First-principles data

Calculations on wurtzite ZnO [P63mc] with HSE yield a volume of 11.9 Å³ per atom. Experimentally, it has a volume of 11.90 Å³/atom (293 K, diffraction).
Calculations on zinc blende cadmium telluride with OFR2 yield a TO phonon at Γ of 140 cm⁻¹. Experiment gives CdTe (F-43m) a zone-centre TO phonon of 140.7 cm⁻¹ (300 K).
With OFR2, we obtain for NaMnF3 [Pnma] a volume of 12.3 Å³ per atom. In the lab, it shows a volume of 12.76 Å³/atom (diffraction).
Calculations on MoF$_5$ (molybdenum pentafluoride) [C2/m] with r2SCAN+D3 (remark: D3 may have made this false) yield a spin moment of Mo of 0.47 μB.
Calculations on antifluorite Li2S [Fm-3m] with optB88-vdW yield a volume of 15.3 Å³ per atom. In experiments on it, the volume is 15.62 Å³/atom (diffraction).
Calculations on WTe2 [Pmn21] with revPBE+D3 (remark: without LO-TO splitting) yield a highest zone-center phonon frequency of 238 cm⁻¹.
Calculations on ferroelectric lithium tantalate [R3c] with AM05 yield a longitudinal speed of sound of 5.67 km/s, a transverse speed of sound of 3.42 km/s and a Debye temperature of 513 K. When it is measured, the longitudinal speed of sound is 6.19 km/s, the transverse speed of sound is 3.514 km/s (trigonal, 298 K, Hill average of measured adiabatic single-crystal elastic constants) and the Debye temperature is 452 K (diffraction, tantalum-rich crystal, X-ray Debye-Waller factor).
Calculations on A15 SnV$_3$ with HSEsol yield a volume of 15.8 Å³ per atom. Experiment gives it a volume of 15.35 Å³/atom (diffraction).
With GGA-PBEsol, we obtain for La$_3$Si$_2$ [P4/mbm] a formation energy of -0.65 eV per atom.
Calculations on fcc iridium with rev-vdW-DF2 yield a bulk modulus of 364 GPa. When it is measured, the bulk modulus is 357 GPa.
With PBE+D3, we obtain for orthorhombic cadmium stannate a formation energy of -1.38 eV per atom.
With revPBE+D3, we obtain for honeycomb lithium iridate a lattice constant a of 4.938 Å, a lattice constant b of 8.934 Å, a lattice constant c of 5.057 Å and a cell angle β of 108.78 degrees. Experimentally, Li2IrO3 (C2/m) has a = 5.175, b = 8.936, c = 5.119 Å (single crystal, 295 K, single-crystal X-ray diffraction, on the paper's own axes).
Calculations on D03 GaFe$_3$ with PBE0 yield a formation energy of -0.07 eV per atom.
With B3LYP, we obtain for C40 vanadium disilicide a Debye temperature of 787 K. In experiments on it, the Debye temperature is 560 K (calorimetric).
Calculations on alpha-selenium dioxide with GGA-PBEsol yield a formation energy of -0.75 eV per atom. As measured, SeO2 (P42/mbc) has a formation enthalpy of -225 kJ/mol (298 K).
With AM05, we obtain for Ga$_3$Co [P4$_2$/mnm] a formation energy of -0.31 eV per atom. When it is measured, the formation enthalpy is -117.6 kJ/mol (powder, 298 K, direct synthesis calorimetry).
Calculations on jadarite (LiNaHSiB$_3$O$_8$) with PET-MAD, Reuss's bound at 300 K, on a structure that the potential relaxed and DFT didn't yield a bulk modulus of 50 GPa.
With PBE+D3, we obtain for BiMn2O5 [Pbam] a lattice constant a of 7.502 Å, a lattice constant b of 8.589 Å and a lattice constant c of 5.737 Å. In the lab, BiMn2O5 (Pbam) shows a = 7.53, b = 8.528, c = 5.754 Å (orthorhombic Pbam, phase P1 (magnetic ground state), 10 K, synchrotron powder XRD, on the paper's own axes).
Calculations on lacunar spinel V$_4$AlS$_8$ [F$\bar{4}$3m] with PBE+D3 yield a lattice constant a of 9.523 Å. Experiment gives it a = 9.656 Å (X-ray powder diffraction).
With PET-MAD, Reuss's bound at 300 K, on a structure that the potential relaxed and DFT didn't, we obtain for PtCaO$_3$ [Cmcm] a bulk modulus of 151 GPa.
Calculations on stannite CZTSe with SCAN (remark: without LO-TO splitting) yield a highest zone-center phonon frequency of 226 cm⁻¹. In experiments on Cu2ZnSnSe4 (I-4), the highest zone-centre phonon is 236 cm⁻¹ (powder, Raman).
With HSE, we obtain for beta-gallium oxide [C2/m] a calculated band gap of 4.12 eV. Experimentally, it has a band gap of 4.6 eV (β).
With HSE, we obtain for In$_2$Ag$_2$GeSe$_6$ [Cc] a lattice constant a of 12.933 Å, a lattice constant b of 7.646 Å, a lattice constant c of 12.864 Å and a cell angle β of 109.16 degrees. Measurements on it find a = 12.692, b = 7.492, c = 12.644 Å (on the paper's own axes).
Calculations on inverse spinel copper ferrite [Imma] with r2SCAN+rVV10, with HSE06's ε∞ yield a static dielectric constant of 17.8. As measured, CuFe2O4 (phase not stated) has a static permittivity of 9.29 (298 K, at 6.6 cm wavelength, quenched from 1000 °C).
With GGA-PBEsol, we obtain for chalcopyrite zinc germanium phosphide an isotropic shear modulus of 51.3 GPa, an isotropic Young's modulus of 128 GPa, an isotropic Poisson's ratio of 0.245, an elastic constant C11 of 130 GPa, an elastic constant C12 of 59.0 GPa and an elastic constant C13 of 60.2 GPa.
Calculations on full-Heusler TiRu$_2$Si with PET-OMATPES (a learned potential that was trained on r2SCAN), at its own relaxed structure and not DFT's yield a formation energy of -0.95 eV per atom.
With revPBE+D3, we obtain for Ru2MnGe [Fm-3m] (remark: in its own antiferromagnetic order) a net magnetic moment of 0.00 μB per atom.
With LC-ωPBE, we obtain for Na$_6$Si$_3$OS$_8$ [P2$_1$/c] (structure from r2SCAN relaxation) a calculated least direct gap of 9.85 eV.
Calculations on greenockite (cadmium sulfide) with r2SCANh yield a volume of 25.3 Å³ per atom. In experiments on CdS (P63mc), the volume is 25.12 Å³/atom (diffraction).
Calculations on CdCl$_2$ (cadmium chloride) [R$\bar{3}$m] with r2SCAN0 (remark: without LO-TO splitting) yield a highest zone-center phonon frequency of 227 cm⁻¹.
With BLYP, we obtain for γ-cesium lead iodide [Pnma] a lattice constant a of 9.338 Å, a lattice constant b of 12.939 Å and a lattice constant c of 9.030 Å. As measured, it has a = 8.864, b = 12.484, c = 8.578 Å (295 K, diffraction, on the paper's own axes).
With OFR2, we obtain for marcasite-type ruthenium diantimonide a lattice constant a of 5.953 Å, a lattice constant b of 6.676 Å and a lattice constant c of 3.193 Å. Experimentally, it has a = 5.951, b = 6.674, c = 3.179 Å (diffraction, on the paper's own axes).